[band alignment in G0W0 (on r²SCAN's bands)] triclinic Bi3 O12 Sb1 W2 (P1), (110) surface plane (remark: a learned potential puts a cut that couldn't be used 0.09 J/m² lower): ionization energy (G0W0) = 7.04 eV, G0W0 electron affinity = 3.90 eV, hole barrier height Φh from GaAs (G0W0, most stable facet) = 1.31 eV, G0W0 limiting barrier height from GaAs = 0.27 eV, G₀W₀ CBO vs. GaAs at the lowest-energy facet = 0.27 eV
[r2SCAN meta-GGA] orthorhombic Au2 Cs3 (Pnma), (101) surface plane: surface energy σ = 0.14 J/m2
[r2SCAN meta-GGA] cubic Hf1 O1 S1 (P213): mean atomic volume = 15.2 Å³/atom
[r²SCAN+rVV10] paraelectric LiNbO3 (R-3c): formation enthalpy = -2.81 eV atom⁻¹ [lab value: LiNbO3 (rhombohedral, R3c): formation enthalpy = -1342 kJ/mol, or -2.782 eV/atom (powder, 298 K, oxide melt solution calorimetry with thermochemical cycle)]
[r2SCAN meta-GGA] monoclinic In1 Nb3 O9 (P21/m), (102) surface plane: surface energy σ = 0.90 J/m2
[r2SCAN meta-GGA] MgZn2Te3 (Imm2): mean atomic volume = 30.2 Å³/atom
[r2SCAN meta-GGA] triclinic Ge2 O48 Si21 Tc1 (P1): crystal density = 2.89 g/cm^3, formation energy ΔEcp relative to the most competing phases = 56 meV atom⁻¹, crystal binding energy relative to isolated atoms = 6.26 eV atom⁻¹
[DFT (PBEsol)] ZrPd6Au (P4/mmm): mean atomic volume = 15.4 Å³/atom
[r2SCAN meta-GGA] Th3Ru (Cmcm): formation enthalpy = -0.33 eV atom⁻¹
[r2SCAN meta-GGA] orthorhombic Ge1 La1 Sb1 (Cmcm), (021) surface plane: E_vac − EF = 4.37 eV
[a fit to the RPA's screening (on r²SCAN's bands)] monoclinic Cd1 Te3 Zn2 (Cc): screening parameter μ = 1.16 Å⁻¹
[r²SCAN+rVV10] SrAcBi6 (P4/mmm): mean atomic volume = 32.0 Å³/atom
[r²SCAN+U] tetragonal Cs2 O13 V5 (I4mm): largest atomic magnetic moment = 0.61 μ_B, volume magnetization μ0M = 0.00 T, energy change from FM to the most stable non-FM ordering = -5 meV per magnetic atom
[r2SCAN meta-GGA] orthorhombic Ho2 Ir2 Zn1 (Immm): mean atomic volume = 19.5 Å³/atom
[r2SCAN meta-GGA] Y15MnO16(O2)8 (Cm), (110) surface (remark: may be polar): surface energy σ = 1.19 J/m2
[r2SCAN meta-GGA] cubic Ir1 Mg1 Sb1 (F-43m): modulus of rigidity = 40 GPa, Young's modulus = 109 GPa
[r2SCAN meta-GGA] NdNiIn4 (Cmcm), (010) surface (remark: on (010), with the saddle 0.23 eV below the gas): H2O dissociation barrier starting from the gas-phase molecule at the r2SCAN level = 0.00 eV
[r2SCAN meta-GGA] Ba2V2O7 (P-1): total magnetic moment per atom = 0.00 μB/atom
[r²SCAN+rVV10] niggliite (PtSn): crystal density = 12.99 g/cm^3, formation energy ΔEcp relative to the most competing phases = -83 meV atom⁻¹, crystal binding energy relative to isolated atoms = 5.41 eV atom⁻¹, N(EF) = 0.34 per eV per atom [lab value: density = 13.18 g/cm³ (niggliite, nickeline group)]
[r2SCAN meta-GGA] rhombohedral Al2 N3 Ti5 (R-3m), neutral nitrogen vacancy, N-rich conditions: ΔEf = 3.75 eV
[r2SCAN meta-GGA] cubic Ru4 Si3 V1 (Im-3m): mean atomic volume = 12.5 Å³/atom
[r2SCAN meta-GGA] tetragonal La2 Pt4 Si3 Zn1 (P-4m2): mean atomic volume = 18.5 Å³/atom
[optB86b-vdW] orthorhombic Sc1 Se3 (Cmcm): crystal density = 5.54 g/cm^3, formation energy ΔEcp relative to the most competing phases = 34 meV atom⁻¹, N(EF) = 0.19 per eV per atom
[r2SCAN meta-GGA] Y3Au4Si4 (Immm): formation enthalpy = -0.79 eV atom⁻¹